- V2Rh3 (Immm), (010) surface, 3.6 Å film: HSE mean density of states in a window of roughly ±0.2 eV centred on E_F 0.507 states/eV per atom
- rhombohedral La3P2 (R-3m), neutral point defect v_P, 35-atom cell, P-rich: GGA-PBEsol formation energy E_f 3.82 eV
- CsRb3Au4 (R-3m), (11-20) surface, 11.5 Å film: AM05 valence band maximum below the vacuum level 3.17 eV
- tetragonal LuCr4Al8 (I4/mmm), neutral point defect Cr_Al (14-fold site), 26-atom cell, from the pure elements: MACE-MPA-0 (machine-learned potential) formation energy E_f 0.95 eV
- monoclinic Sc5SiS5 (100) surface (C2/m), 5.5 Å film: r2SCAN+D3(BJ) theoretical E_gap 0.00 eV
- tetragonal Sr5Ca (P4/mmm): PET-MAD-S 1.6 (machine-learned potential) (remark: doubtful: it relaxed to a cell whose proportions differ from the given one's by over 8%) E_form 0.01 eV atom⁻¹
- Ni4ZnO5, (001) film, about 7 Å thick ({110} on the underlying cubic axes), with Mn for the outermost Ni: PBEsol+SOC net magnetization 1.35 Bohr magnetons per atom
- tetragonal CsRbCd2Sb2 (P4mm), point defect Na_Cd, 1 in 8: r²SCAN mean density of states in a window of roughly ±0.4 eV centred on E_F 0.308 states/eV per atom
- rhombohedral CoPt3Ni3 (R3m): GGA-PBEsol cell volume per atom 12.7 Å³/atom
- Pt3In8Ga (Pm-3m), neutral Pt vacancy, 24-atom cell: r²SCAN average outward breathing displacement of the defect's nearest neighbours -0.051 angstrom, largest host-atom relaxation distance 0.051 angstrom
- ScIrGa2 (P21/m): HSE (remark: doubtful: it includes the strain energy of another functional's geometry) E_form -0.85 eV atom⁻¹
- TiMo11 (Cmmm): GGA-PBEsol lowest zone-center optical phonon frequency (negative if imaginary) 147.5 cm⁻¹
- monoclinic Hf2VTe6 (C2/m): PET-OMat-S (machine-learned potential) (remark: doubtful: it includes the strain energy of another functional's geometry) E_form -0.63 eV atom⁻¹
- cubic lithium orthotantalate (I-43m), point defect Mg_Li, 1 in 12: B3PW91 theoretical widest DOS gap near the Fermi level E_F 4.465 eV, theoretical HOMO-LUMO energy gap ΔE_HL 1.073 eV, total spin moment m_s of the cell 0.988 μ_B, maximum spin magnetic moment on a single atom 0.354 μ_B; vs experiment: undoped Li3TaO4 (alloy, Fm-3m): band gap = 4.65 eV
- tetragonal Zr8Sn (110) surface (I4/mmm), 13.6 Å film: HISS mean density of states in a window of roughly ±0.2 eV centred on E_F 1.264 states/eV per atom
- trigonal BaMoSbO6 (11-20) surface (P312), 8.1 Å film: GGA-PBEsol mean density of states in a window of roughly ±0.2 eV centred on E_F 0.210 states/eV per atom
- GaSe, neutral Ga-on-Se antisite in a sheet, 36-atom cell: HSE (remark: doubtful) EA 4.79 eV
- Cu2ZnGeTe4 (I-4), B substituting for Zn, 1 in 5: PET-OMat-S (machine-learned potential) energy of substitution 2.31 eV
- SnSi3 (Cm), neutral Si-on-Sn antisite, 40-atom cell: HISS theoretical widest DOS gap near the Fermi level E_F 1.028 eV, theoretical HOMO-LUMO energy gap ΔE_HL 1.028 eV
- ZrNi2Si2 (I4/mmm), Re substituting for Ni, 1 in 10: r²SCAN mean density of states in a window of roughly ±0.4 eV centred on E_F 0.519 states/eV per atom
- orthorhombic CaYRhGa (010) surface (Amm2), 6.0 Å film: GGA-PBEsol mean density of states in a window of roughly ±0.2 eV centred on E_F 0.939 states/eV per atom
- monoclinic CdZn3S2Te2 (Pm), neutral point defect Te_Cd, 32-atom cell: HSE average outward breathing displacement of the defect's nearest neighbours 0.148 angstrom, largest host-atom relaxation distance 0.415 angstrom
- orthorhombic CdHg4Se3Te2 (100) surface (Imm2), 8.9 Å film: vdW-DF3-opt2 (remark: doubtful: it includes the strain energy of another functional's geometry) surface energy γ 0.26 J m⁻²
- trigonal TiHfTaSe6 (P3m1), neutral point defect v_Se (site 4 of 6), 36-atom cell, from the pure elements: rev-vdW-DF2 (remark: doubtful: it includes the strain energy of another functional's geometry) formation energy E_f 2.75 eV
- orthorhombic VWAsP (Pmn21): HSE (remark: doubtful: it includes the strain energy of another functional's geometry) E_form -0.51 eV atom⁻¹
- tetragonal TaPt9Cu2 (P4/mmm), point defect Mo_Ta, 1 in 4: r2SCAN+D3(BJ)-ATM energy of substitution 2.03 eV
- rhombohedral AgCu8 (0001) surface (R-3), 12.5 Å film: GGA-PBEsol (remark: doubtful) mean density of states in a window of roughly ±0.2 eV centred on E_F 0.346 states/eV per atom
- CaNbO3 (Pnma), (001) surface, 5.5 Å film: GGA-PBEsol E_vac − E_F 2.59 eV
- monoclinic PtNb2Se6 (C2/m), neutral point defect v_Se (site 1 of 3), 27-atom cell: r2SCAN+D3(BJ) average outward breathing displacement of the defect's nearest neighbours 0.030 angstrom, largest host-atom relaxation distance 0.138 angstrom
- Nb2Pd (Fmmm), (100) surface, 5.4 Å film: GGA-PBEsol surface energy γ 2.52 J m⁻²
- hexagonal Ca3InN3 (P63/m): HSE theoretical widest DOS gap near the Fermi level E_F 1.450 eV, theoretical HOMO-LUMO energy gap ΔE_HL 1.450 eV
- tetragonal Ru5NiAl6 (P4/mmm), point defect Fe_Ru (site 3 of 3), 1 in 20: LDA mean density of states in a window of roughly ±0.4 eV centred on E_F 0.652 states/eV per atom, spin polarisation in the vicinity of the Fermi level -7.46 %, maximum spin magnetic moment on a single atom 1.637 μ_B